Calculated properties

HgCdSb (F-43m) by PET-OMat-S (machine-learned potential) (remark: without LO-TO splitting) → highest Γ-point phonon frequency 90 cm⁻¹
Ag3Sb (Pm-3m) by PET-MAD-S 1.6 (machine-learned potential) → volume per atom 19.3 Å³/atom [experimental value: Ag3Sb (Pmm2): volume = 18.69 Å³/atom (diffraction)]
aluminum thiophosphate (P-42c) by rev-vdW-DF2 → lowest ω_opt(Γ) (< 0 if imaginary) 67.92 cm⁻¹
GaBP2 (P-4m2) by GGA-PBE → electron band mass 0.26 mₑ
HgI (F-43m) by rev-vdW-DF2 → volume per atom 46.8 Å³/atom [experimental value: HgI (I4/mmm): volume = 34.92 Å³/atom (150 K, diffraction)]
Ag2AuCl3 (P-3m1) by GGA-PBEsol → volume per atom 20.2 Å³/atom
Cd2SeTe (R-3m) by GGA-PBEsol → formation energy per atom -0.34 eV atom⁻¹
HfZrTi2O8 (P2) by r²SCAN → formation energy per atom -3.56 eV atom⁻¹